Calculated properties

Task: estimate the r²SCAN result for HoTi2Al (R-3m) (remark: 4f moments left out).
Answer: magnetization M 0.00 Bohr magnetons per atom

Task: estimate the r²SCAN result for CuV2S4 (#227).
Answer: magnetization M 0.43 Bohr magnetons per atom

Task: estimate the r²SCAN result for ordered In0.4Al0.6N (#186).
Answer: magnetization M 0.00 Bohr magnetons per atom

Q: What does r²SCAN give for Li5Ni4N4 (#187)?
A: The magnetization M is 0.00 Bohr magnetons per atom.

Measurements on CrTe1.6 (alloy, C2/m) find a saturation moment per atom of 0.9231 μB (saturation magnetization).
Q: What does r²SCAN give for Cr5Te8 (P-3m1)?
A: The magnetization M is 1.11 Bohr magnetons per atom.

Task: estimate the r²SCAN result for BaAgCuTiSe4 (#82).
Answer: magnetization M 0.00 Bohr magnetons per atom

Task: estimate the r2SCAN+U result for InTiF4 (#14) (remark: the magnetic order is undecided).
Answer: magnetization M 0.17 Bohr magnetons per atom

Task: estimate the r²SCAN result for CuMgMo2N3 (#166).
Answer: magnetization M 0.00 Bohr magnetons per atom

Task: estimate the r2SCAN+rVV10 result for LaBN2 (#167).
Answer: magnetization M 0.00 Bohr magnetons per atom

Q: What does r²SCAN give for CoMn2O5(OH) (#31)?
A: The magnetization M is 0.00 Bohr magnetons per atom.

Q: What does r²SCAN give for SrPd3Si5 (#160)?
A: The magnetization M is 0.00 Bohr magnetons per atom.

Task: estimate the r²SCAN result for NiAl3Ge3 (#166).
Answer: magnetization M 0.00 Bohr magnetons per atom

Q: What does r2SCAN+rVV10 give for Ba2AgSb (#225)?
A: The magnetization M is 0.00 Bohr magnetons per atom.

Task: estimate the r2SCAN+rVV10 result for defect zinc-blende Si3P4.
Answer: magnetization M 0.00 Bohr magnetons per atom

Q: What does r²SCAN give for Cd3IrO6 (#146) (remark: the magnetic order is undecided)?
A: The magnetization M is 0.00 Bohr magnetons per atom.

Q: What does r²SCAN give for Sr8Ni4O15 (C2/m)?
A: The magnetization M is 0.00 Bohr magnetons per atom.